Simulation summary

vdW-DF-cx gives ordered Sn₀.₅Ge₀.₅O₂ [Pmn2₁, No. 31] (biaxially strained by -1% in the (010) plane) a volume of 11 Å³ per atom. DFT-PBE predicts that Ni4SiGe3 [Pm] (-2% biaxial strain in the (001) plane) (remark: doubtful) has an energy relative to the unstrained cell of 8.893 meV/atom. DFT-PBEsol gives CdZnSSe [P3m1] (at 4 GPa) a lowest optical phonon at the zone centre (negative if imaginary) of 35.27 cm⁻¹. rigid-ion Morse (force field) predicts that SrCaTiSnO₆ [I4̄, No. 82] has a volume of 12 Å³ per atom. Experimentally, Si0.5Ge0.5 (diamond-type random alloy, Fd-3m) has a highest zone-centre phonon of 490 cm⁻¹ (film, 300 K, Raman scattering). DFT (LDA) gives ordered Si₀.₅Ge₀.₅ [Ama2, No. 40] (+1.6% [100] uniaxial strain, lateral dimensions fixed) (remark: without LO-TO splitting) a highest zone-center phonon frequency of 472 cm⁻¹. DFT-PBEsol predicts that Sr₂BiNbO₆ [P4/mmm, No. 123] (remark: doubtful: it includes the strain energy of another functional's geometry) has a formation energy of -2.4 eV per atom. Measurements on unstrained CdS (cubic, F-43m) find a density of 4.83 g/cm³ (298 K). DFT-PBE predicts that zinc-blende CdS [F4̄3m, No. 216] (biaxially strained by -1% in the (001) plane) has a density of 4.625 g/cm³, a mean distance to the nearest neighbour of 2.564 Å, a shortest distance from Cd to its first shell of neighbours of 2.564 Å, a longest distance from Cd to its first shell of neighbours of 2.564 Å and a strain normal to the (001) plane of 1.403 %. DFT-PBE predicts that PtAuCuAl [Pmmm, No. 47] (at 9 GPa) has a density of states within about 0.2 eV of the Fermi level of 0.345 states/eV per atom. When unstrained PbTiO3 (P4mm) is measured, the Young's modulus is 81 GPa (298 K). When unstrained PbTiO3 (cubic paraelectric, Pm-3m) is measured, the C11 is 234 GPa (783 K) and the C44 is 62 GPa (783 K). revTPSS predicts that PbTiO₃ [Pm3̄m, No. 221] (constrained to the PbHfO₃ lattice) has a shear modulus (Hill average) of 66.81 GPa, a Young's modulus (Hill average) of 163.4 GPa, an elastic constant C11 of 167.3 GPa, an elastic constant C12 of 63.96 GPa and an elastic constant C44 of 79.36 GPa. AM05 predicts that FeTaO₄ [P2₁/c, No. 14] (remark: doubtful) has a hole mass (harmonic mean over directions) of 0.963 m_e. Experiment gives LaF3 (P-3c1) at ambient pressure a volume of 13.80 Å³/atom (diffraction). PET-MAD-S 1.6 (machine-learned potential) gives LaF₃ [P3̄m1, No. 164] (at 12 GPa) a volume of 15 Å³ per atom. In the lab, PbSe (Fm-3m) shows a volume of 28.45 Å³/atom (120 K, diffraction). DFT (LDA) gives CsCl-type PbSe a volume of 25 Å³ per atom. In experiments on SiC (P63mc), the volume is 10.36 Å³/atom (6-layer polytype, diffraction). DFT (LDA) predicts that 6H-SiC (starting from P63mc structure 2) has a volume of 10 Å³ per atom. Experiment gives AgSnF6 (P-1) a = 5.204, b = 5.253, c = 5.632 Å (powder, on the paper's own axes). DFT (LDA) predicts that AgSnF₆ [P1̄, No. 2] (biaxially strained by -3% in the (001) plane) has a lattice constant a of 4.741 Å, a lattice constant b of 4.860 Å, a lattice constant c of 5.678 Å, a density of 5.454 g/cm³, a mean distance to the nearest neighbour of 1.984 Å and a shortest distance from Ag to its first shell of neighbours of 2.070 Å. DFT-r2SCAN predicts that TiVSi₂ [Pmm2, No. 25] (biaxially strained by -1.2% in the (010) plane) has a lattice constant a of 3.398 Å, a lattice constant b of 7.571 Å, a lattice constant c of 8.370 Å, a density of 4.781 g/cm³, a mean distance to the nearest neighbour of 2.530 Å and a shortest distance from V to its first shell of neighbours of 2.499 Å. DFT-PBEsol predicts that TaMnB₄ [P6₃mc, No. 186] (FM ordering) has a formation energy of -0.5 eV per atom.